LDA run on Ga₃Te₂Se, Bi-for-Se substitution (BiSe) (site 1 of 2) in a sheet, dopant: Bi, 25% (remark: doubtful) finished: electron work function = 5.0 eV
PBE run on epsilon-copper(I) antimonide, (1 0 0) face, 6.4 Å thick film finished: electron work function = 4.5 eV
LDA run on hexagonal tantalum disilicide, (0001) face, 8.8 Å thick film finished: electron work function = 4.3 eV; vs experimental value: TaSi2 (P6222): work function = 4.71 eV (298 K)
r2SCAN+D3(BJ) run on indium metal (R3̄m, rhombohedral), (101̄1) face, 5.8 Å thick film finished: electron work function = 4.1 eV; vs experimental value: In (tetragonal, I4/mmm): work function = 4.12 eV
LDA run on arsenopyrite-type RuSbTe, (0 0 1) face, 9.1 Å thick film finished: electron work function = 4.9 eV
optB88-vdW run on TiCu₂, thin (001)-oriented layer, slab thickness of about 9 Å, surface indexed in the ordered cell finished: electron work function = 4.5 eV
WC run on K₂PbSiTe₄ (C2/m, monoclinic), (0 1 0) face, 10.5 Å thick film finished: electron work function = 3.8 eV
r2SCAN run on HfTiSi4 (Amm2), (010) surface, 7.2 Å film finished: electron work function = 4.6 eV
PBE run on Nb₂CN (P3m1, trigonal), (112̄0) face, 9.9 Å thick film finished: electron work function = 3.8 eV
PBE+D3 run on HgIn (R3̄m, rhombohedral), (112̄0) face, 5.6 Å thick film finished: electron work function = 4.1 eV
PBE run on ordered NiGe₀.₅Si₀.₅ (Pmc2₁, orthorhombic), (0 1 0) face, 11.5 Å thick film finished: electron work function = 4.4 eV
PBE+D3(BJ) run on AuCuSb₂ (P3̄m1, trigonal), (101̄0) face, 14.9 Å thick film finished: electron work function = 4.4 eV
rev-vdW-DF2 run on Ge2C3 (R3m), sheet, 2 layers (remark: doubtful) finished: electron work function = 4.8 eV
revPBE run on KHg₂ (Imma, orthorhombic), (1 1 0) face, 11.2 Å thick film finished: electron work function = 1.2 eV
PBEsol run on Sn3Ge2Pb (Imm2), (010) surface, 13.4 Å film finished: electron work function = 4.4 eV
PBE run on pyrite-type nickel diarsenide, (0 0 1) face, 8.7 Å thick film finished: electron work function = 4.8 eV
PBE+D3(BJ) run on NbWS₄ (Cm, monoclinic), 2D form, 2-layer-thick film finished: electron work function = 5.9 eV
r2SCAN run on PdAg₃ (I4/mmm, tetragonal), (1 0 0) face, 10.3 Å thick film finished: electron work function = 4.4 eV
PBE run on TaAs2 (C2/m), (100) surface, 8.1 Å film finished: electron work function = 4.7 eV
r2SCAN+D3(BJ) run on aluminium, (0 0 1) face, 10.0 Å thick film (remark: doubtful) finished: electron work function = 4.4 eV; vs experimental value: work function = 4.41 eV (fcc, (001) face)
PBE run on IrPt (Pmmn, orthorhombic), (0 1 0) face, 5.8 Å thick film finished: electron work function = 5.5 eV
PBE run on Mg₂CdO₃ (P3̄m1, trigonal), (101̄0) face, 10.8 Å thick film finished: electron work function = 3.7 eV
PBE run on indium(II) telluride, thin (110)-oriented layer, ~11 Å thick, outermost In replaced by Cd finished: electron work function = 4.3 eV
r2SCAN run on titanium(III) nitride, (0 0 1) face, 6.3 Å thick film finished: electron work function = 2.8 eV; vs experimental value: TiN (Fm-3m): work function = 3.74 eV (approximate value)
PBEsol run on orthorhombic nickel monogermanide (Pnma, orthorhombic), (1 0 0) face, 5.4 Å thick film finished: electron work function = 4.5 eV
PBE run on platinum, thin (111)-oriented layer, ~9 Å thick, outermost Pt replaced by Rh finished: electron work function = 5.2 eV
LDA run on ZrSnSe₄ (P2/m, monoclinic), 2D form, 1L finished: electron work function = 6.1 eV
r2SCAN run on ZrCuSiAs (P4/nmm), (100) surface, 9.1 Å film finished: electron work function = 4.5 eV
r2SCAN run on C54-titanium disilicide, (0 0 1) face, 8.6 Å thick film finished: electron work function = 3.7 eV; vs experimental value: TiSi2 (Fddd): work function = 3.95 eV
HSE06 run on NbN, (10-10) film, about 8 Å thick, with Ta for the outermost Nb (remark: doubtful: this k-mesh is coarse for a metal) finished: electron work function = 3.9 eV
r2SCAN run on rhombohedral graphite (carbon), 2D form, 1L (remark: doubtful) finished: electron work function = 4.3 eV; vs experimental value: C (graphene, P63/mmc): work function = 4.34 eV (monolayer, film)
PBE run on ZrNb (P2₁/m, monoclinic), (0 0 1) face, 22.6 Å thick film finished: electron work function = 3.4 eV